DFT results

compound & symmetry & system & method & remark & result & measured \\
\hline
Ca2IrO4 & I4/mmm & - & DFT-r2SCAN & - & volume per atom 12.9 Å3/atom & Ca2IrO4 (P-62m): volume 11.70 Å³/atom (diffraction) \\
TaRh$_3$Co$_3$Al & No. 38 & +0.75% [001]/[010] shear strain & DFT-PBEsol & - & computed band-gap energy 0.00 eV & - \\
MgCd$_2$HgS$_4$ & No. 121 & - & DFT-PBEsol & - & E$_{form}$ -0.70 eV per atom & - \\
Nb$_3$Ru$_5$Ni$_4$ & No. 47 & ε$_{biax}$ = -2% in the (100) plane & DFT-r2SCAN & - & volume per atom 13.2 Å3/atom & - \\
PbZnPt3Sb & P1 & - & SevenNet-l3i5 (machine-learned potential) & doubtful: it relaxed to a cell whose proportions differ from the given one's by over 8% & energy difference ΔE with respect to the Amm2 ordered configuration -8.365 meV/atom & - \\
Pb$_3$CdSeTe$_3$ & No. 8 & - & PET-OMat-S (machine-learned potential) & - & incompressibility 32 GPa & - \\
ordered Hf$_2$In$_{0.5}$Ga$_{0.5}$ & No. 65 & - & DFT-HSE06 & doubtful: it includes the strain energy of another functional's geometry & E$_{form}$ -0.28 eV per atom & - \\
AlNb$_2$Mo & No. 225 & - & DFT-PBEsol & without LO-TO splitting & ω$_{max}$(Γ) 322 cm-1 & - \\